{"formula": "WSSe", "sg": "R3m", "case": "sheet, 3 layers", "xc": "CHGNet 0.3.0+D3(BJ) (machine-learned potential)", "cleaving energy [J/m²]": 0.56}
{"formula": "Cd2HgSTe2(010)", "sg": "Imm2, No. 44", "case": "6.7 Å thick film", "xc": "LDA", "IP [eV]": 5.27}
{"formula": "scandia (Sc2O3)", "sg": "R-3c, No. 167", "xc": "PBE", "average volume per atom [Å³ per atom]": 12.0, "expt.": "Sc2O3 (Ia-3): volume 11.92 Å³/atom (diffraction)"}
{"formula": "AlGaO3", "sg": "R3c, No. 161", "xc": "PBEsol", "D_calc [g/cm^3]": 5.272, "mean NN distance [Å]": 1.885, "a-axis lattice constant [Å]": 4.890, "c [Å]": 13.20, "mean interatomic distance between gallium and its 6 nearest neighbouring atoms [Å]": 2.005}
{"formula": "RbNiFeAs2", "sg": "I-4m2", "case": "(100) surface, 3.8 Å film", "xc": "LDA", "remark": "doubtful", "E_vac − EF [eV]": 4.33}
{"formula": "Pb2SSe", "sg": "R-3m", "case": "(11-20) surface, 8.5 Å film", "xc": "HSE06", "IP [eV]": 5.02}
{"formula": "ordered Hf0.75Zr0.25O2", "sg": "P-42m, No. 111", "case": "In substitutional on Zr, 1-in-4 replacement", "xc": "PBEsol", "remark": "doubtful: the moment doesn't fit the electron count, so bands are partly filled on this k-mesh", "calculated widest gap in the density of states around EF [eV]": 4.285, "calculated E_LUMO − E_HOMO [eV]": 0.000}
{"formula": "ordered Si1.5Ge0.5CO2", "sg": "C2, No. 5", "xc": "HSE06@PBE", "calculated smallest direct gap [eV]": 3.772}
{"formula": "HfZrVSe6", "sg": "P3m1, No. 156", "xc": "LDA", "calculated bandgap energy [eV]": 0.00}
{"formula": "Sr2HfO4", "sg": "P42/ncm, No. 138", "case": "neutral antisite Hf on the Sr sublattice, 28-atom supercell, referenced to the pure elements", "xc": "MACE-MPA-0+D3(BJ) (machine-learned potential)", "defect formation enthalpy ΔHf [eV]": 1.64}
{"formula": "Pb2TiSnO6", "sg": "Amm2", "case": "neutral O vacancy (site 4 of 5), 30-atom cell, from the pure elements", "xc": "WC", "remark": "doubtful: it includes the strain energy of another functional's geometry", "defect formation enthalpy ΔHf [eV]": 3.00}
{"formula": "Ge3SiO8", "sg": "Pmmm", "xc": "PBE", "heat of formation [eV per atom]": -1.84}
{"formula": "Hf2SnS3Se3", "case": "Te substituting for Se (site 3 of 3) in a sheet, 1 in 9", "xc": "PBE", "electron affinity (EA) [eV]": 5.51}
{"formula": "NbWSSe3", "sg": "P3m1, No. 156", "case": "neutral W vacancy, 24-atom supercell, referenced to the pure elements", "xc": "PBE", "remark": "doubtful: it includes the strain energy of another functional's geometry", "defect formation enthalpy ΔHf [eV]": 4.86}
{"formula": "SnZnSe2", "sg": "R3m, No. 160", "case": "neutral antisite Zn on the Sn sublattice, 28-atom supercell, referenced to the pure elements", "xc": "PET-OMAD-S+D3(BJ) (machine-learned potential)", "defect formation enthalpy ΔHf [eV]": 0.37}
{"formula": "B20 cobalt monosilicide(001)", "case": "4.4 Å thick film", "xc": "PBEsol", "E_vac − EF [eV]": 4.70, "expt.": "CoSi (P213): work function 4.87 eV (polycrystal)"}
{"formula": "FePdNi", "sg": "Imm2", "xc": "WC", "net spin moment [μB per atom]": 1.24}
{"formula": "MnP-type NiSi", "sg": "Pnma", "case": "(100) surface, 5.2 Å film", "xc": "PBE", "D(E) averaged from about 0.2 eV below to about 0.2 eV above EF [states/eV per atom]": 0.731}
{"formula": "BiSbSeTe2", "case": "two-dimensional (2D) nanosheet", "xc": "PBE0@PBE", "electron affinity (EA) [eV]": 3.95}
{"formula": "Ga2AlAs3(010)", "sg": "Imm2, No. 44", "case": "6.0 Å thick film", "xc": "PBE", "IP [eV]": 5.19}
{"formula": "Ti2RuCN2", "sg": "Imm2, No. 44", "xc": "r2SCAN", "D_calc [g/cm^3]": 6.639, "mean NN distance [Å]": 2.055, "mean interatomic distance between ruthenium and its 6 nearest neighbouring atoms [Å]": 2.204}
{"formula": "Ga2AlPAs2", "sg": "Pm, No. 6", "case": "neutral antisite As on the Ga sublattice (site 3 of 4), 24-atom supercell", "xc": "PBEsol+D3(BJ)", "calculated E_LUMO − E_HOMO [eV]": 0.000}
{"formula": "cesium antimony iodide (Cs3Sb2I9)", "sg": "P-3m1, No. 164", "xc": "r2SCAN", "average volume per atom [Å³ per atom]": 47.3, "expt.": "volume 45.73 Å³/atom (diffraction)"}
{"formula": "HfSe2", "sg": "P-3m1", "case": "P substituting for Se, under -3% of biaxial strain in the (0001) plane, 12.5% P", "xc": "PBE+D3(BJ)", "a-axis lattice constant [Å]": 3.604, "c [Å]": 6.022, "average nearest-neighbor distance at the 3-coordinate dopant site [Å]": 2.546, "ΔV_atom/V_atom [%]": -1.850}
{"formula": "ordered Si0.5Ge0.5", "sg": "Fm-3m, No. 225", "xc": "r2SCAN", "compression modulus [GPa]": 90}
{"formula": "CsCl-type ZrRu", "xc": "r2SCAN", "D(E) averaged from about 0.4 eV below to about 0.4 eV above EF [states/eV per atom]": 0.278}
{"formula": "B2 RuTi", "sg": "Pm-3m, No. 221", "xc": "PBEsol", "remark": "doubtful: it includes the strain energy of another functional's geometry", "heat of formation [eV per atom]": -0.75, "expt.": "formation enthalpy -154 kJ/mol (calorimetry)"}
{"formula": "ordered InAs0.25Sb0.75", "sg": "P-43m, No. 215", "xc": "r2SCAN", "heat of formation [eV per atom]": -0.26}
{"formula": "silicon carbide (SiC)", "sg": "P-6m2, No. 187", "case": "(11-20) face, 6.2 Å thick film", "xc": "PBE", "mean NN distance [Å]": 1.681, "slab thickness d between the centres of the outermost atoms [Å]": 5.004, "shortest interatomic contact [Å]": 1.361}
{"formula": "Y2HfO5", "sg": "Cmcm, No. 63", "xc": "PBE", "heat of formation [eV per atom]": -3.54}
{"formula": "L12 MnPt3(111)", "case": "6.7 Å thick film", "xc": "PBEsol", "net spin moment [μB per atom]": 1.11}
{"formula": "ordered AlP0.5As0.5(11-20)", "sg": "R3m, No. 160", "case": "13.8 Å thick film", "xc": "PBEsol+D3(BJ)", "IP [eV]": 5.40}